formula; space group; case; measured; theory; remark; result
α-CF4; C2/c, no. 15; under 4 GPa; -; PBEsol+D3(BJ); doubtful; harmonic mean of the directional hole effective masses 7.061 mₑ
Nb3Au; P4/nmm; -; Nb3Au (Pm-3n): volume = 17.66 Å³/atom (diffraction); r²SCAN; -; volume per atom 18 Å^3/atom
PdSi2; C2/m, no. 12; -; -; r²SCAN; -; volume per atom 16 Å^3/atom
Mg2GeO4; I4/mmm, no. 139; -; Mg2GeO4 (Fd-3m): refractive index = 1.769 (powder, at 589 nm, grain immersion in white light); HSE06+BSE; -; "reflectance at 589 nm 9.548 %; optical constant n at 589 nm 1.894"
Cs3Rb2CuBiSb; R3m, no. 160; -; -; GW (G0W0@HSE06); -; theoretical band gap 1.7 eV
Sb2S3; -; free-standing 2D crystal, uniaxial strain εxx = +0.8%, x ∥ shortest lattice vector; -; HSE06@PBE; -; ionization potential (IP) 5.9 eV
Ta2Al; I4/mmm; -; Ta2Al (P42/mnm): formation enthalpy = -34.2 kJ/mol (298 K, Knudsen effusion mass spectrometry); DFT-LDA; doubtful: it includes the strain energy of another functional's geometry; formation energy -0.1 eV per atom
MnRuGe; P63/mmc; -; -; r²SCAN; doubtful; volume per atom 14 Å^3/atom
C9H8BrNTe; P-1, no. 2; -; -; TASK; -; harmonic mean of the directional hole effective masses 2.782 mₑ
Na9NTe3; Pm-3m, no. 221; -; -; PET-OMat-S (machine-learned potential); -; "aggregate compressional wave velocity VP 3.772 km s⁻¹; transverse sound velocity vt of the polycrystalline aggregate 2.186 km s⁻¹; elastic Debye temperature θD 243.0 K"
Au4Sc4TeSe7; Pm, no. 6; cell parameters taken from Au4In4TeSe7; -; GGA-PBEsol; doubtful: a control may not isolate what it is meant to, or may not be quite as described; theoretical smallest valence-to-conduction band gap at the same k-point 1.154 eV
ZnY2Pd3; P4/mmm, no. 123; -1% biaxial strain parallel to (001); -; DFT-LDA; -; volume per atom 18 Å^3/atom
Nb3Si2; P4/mbm, no. 127; -1.6% biaxial strain parallel to (100); -; r²SCAN; -; volume per atom 16 Å^3/atom
Mg4GaSn5; P4/mmm, no. 123; -; -; r²SCAN; -; volume per atom 23 Å^3/atom
Mo4Ni; Fmmm, no. 69; -; -; DFT-LDA; doubtful: it includes the strain energy of another functional's geometry; formation energy 0.1 eV per atom
C8H10N2; P21/c, no. 14; -; -; HISS; -; conduction-band effective mass 1.44 mₑ